| crystal | symmetry | case | theory | remark | polycrystalline longitudinal sound velocity [km s⁻¹] | polycrystalline transverse sound velocity [km s⁻¹] | Debye temperature from elastic constants [K] | measured |
|---|---|---|---|---|---|---|---|---|
| cubic Na<sub>6</sub>CdBr<sub>8</sub> | Fm-3m | - | PET-OMAD-S (machine-learned potential) | - | 2.934 | 1.695 | 185.1 | - |
| cubic SbO<sub>2</sub> | Fm-3m | - | PET-MAD-S 1.6 (machine-learned potential) | - | 6.725 | 3.544 | 511.9 | - |
| face-centered cubic Pd | - | - | MEAM (force field) | - | 4.673 | 2.035 | 279.3 | longitudinal speed of sound = 4.68 km/s (polycrystal), transverse speed of sound = 1.958 km/s (298 K, quasi-isotropic), Debye temperature = 275 K |
| Cu | Fm-3m | - | PET-OMAD-S (machine-learned potential) | - | 4.869 | 2.354 | 350.8 | longitudinal speed of sound = 4760 m/s (fcc), transverse speed of sound = 2.326 km/s (fcc, resonant ultrasound spectroscopy), Debye temperature = 340 K (fcc) |
| cubic NaAsF<sub>6</sub> | Fm-3m | - | PET-OMAD-S (machine-learned potential) | - | 3.535 | 1.830 | 236.6 | - |
| cubic RbFe<sub>2</sub>O<sub>6</sub> | Fd-3m | - | PET-OMat-S (machine-learned potential) | - | 5.849 | 3.509 | 485.0 | - |
| cubic BaSrPb<sub>2</sub>O<sub>6</sub> | Fm-3m | - | PBEsol | doubtful | 5.079 | 2.822 | 375.3 | - |
| rock-salt GeS | Fm-3m | - | PET-OMat-S (machine-learned potential) | - | 5.126 | 2.942 | 357.9 | - |
| cubic BaSnO<sub>3</sub> | Pm-3m | - | MACE-MPA-0 (machine-learned potential) | - | 5.945 | 3.470 | 468.3 | longitudinal speed of sound = 6150 m/s, or 6.15 km/s (cubic, single crystal, 298 K, flux-grown), transverse speed of sound = 3.82 km/s (polycrystal, 95% dense, 295 K, ultrasonic pulse-echo), Debye temperature = 522 K (ceramic, from elastic constants, 95% dense, ultrasonic pulse-echo) |
| wurtzite SiC | - | - | GFN1-xTB (tight binding) | - | 11.37 | 6.721 | 987.4 | SiC (phase not stated): longitudinal speed of sound = 12021 m/s, or 12.021 km/s (ceramic, direct sintered, density 3.147 g/cm3, ultrasonic), transverse speed of sound = 7485 m/s (ceramic), Debye temperature = 1150 K (300 K) |
| fcc Au | - | - | MACE-MPA-0 (machine-learned potential) | - | 2.985 | 1.038 | 133.8 | longitudinal speed of sound = 3.24 km/s (approximate), transverse speed of sound = 1.19 km/s (polycrystal), Debye temperature = 165 K (fcc) |
| cubic SrZrO3 | Pm-3m | at 4.5 GPa | MACE-MPA-0 (machine-learned potential) | - | 7.559 | 4.216 | 574.6 | - |
| rocksalt GeC | - | - | CHGNet 0.3.0 (machine-learned potential) | - | 7.732 | 3.666 | 564.4 | - |
| cubic Lu<sub>2</sub>HgS<sub>4</sub> | Fd-3m | - | MACE-MPA-0 (machine-learned potential) | - | 3.689 | 1.788 | 204.5 | - |
| β-HgS | - | - | PW91 | - | 3.161 | 1.470 | 164.1 | HgS (cinnabar, P3121): longitudinal speed of sound = 2.4 km/s, transverse speed of sound = 1.27 km/s; HgS (phase not stated): Debye temperature = 152 K (calorimetric, extrapolated to 0 K) |
| L12 Pt<sub>3</sub>Pb | Pm-3m | keeping the Pt<sub>3</sub>Sn lattice | SevenNet-l3i5 (machine-learned potential) | - | 3.965 | 1.666 | 219.1 | - |
| RbNbO3 | Pm-3m | on the lattice of KNbO3 | MACE-MPA-0 (machine-learned potential) | - | 7.775 | 4.518 | 629.0 | - |
| spinel CdIn<sub>2</sub>O<sub>4</sub> | Fd-3m | keeping the ZnIn<sub>2</sub>O<sub>4</sub> lattice | PET-MAD-S 1.6 (machine-learned potential) | - | 5.817 | 1.931 | 280.6 | - |
| B2 CoAl | - | - | EAM (force field) | - | 5.612 | 2.357 | 336.8 | Debye temperature = 630 K (calorimetric, adiabatic low-temperature calorimetry) |
| cubic Hg<sub>4</sub>Te<sub>3</sub>Se | P-43m | - | PET-OMat-S+D3(BJ) (machine-learned potential) | - | 2.690 | 1.268 | 131.5 | - |
| cuprite-type Ag<sub>2</sub>O | - | - | MACE-MPA-0 (machine-learned potential) | - | 3.099 | 0.718 | 91.82 | Debye temperature = 90 K |
| LiPd2Si | Fm-3m | - | PET-OMAD-S (machine-learned potential) | - | 4.937 | 2.056 | 297.4 | Debye temperature = 230 K (polycrystal, calorimetric, T³ term of the low-temperature heat capacity) |
| rock-salt NaF | Fm-3m | - | MACE-MPA-0+D3(BJ) (machine-learned potential) | - | 5.022 | 3.115 | 440.0 | longitudinal speed of sound = 5.66 km/s (cubic, single crystal, 298 K), transverse speed of sound = 3.323 km/s (NaCl structure, polycrystal, derived from elastic constants and density, VRH average), Debye temperature = 492 K (cubic, single crystal) |
| fcc Ag | - | - | GFN1-xTB (tight binding) | - | 3.931 | 1.618 | 204.6 | longitudinal speed of sound = 3704 m/s (isotropic, derived from tabulated elastic moduli), transverse speed of sound = 1610 m/s (298 K), Debye temperature = 225 K (compiled low-temperature limit) |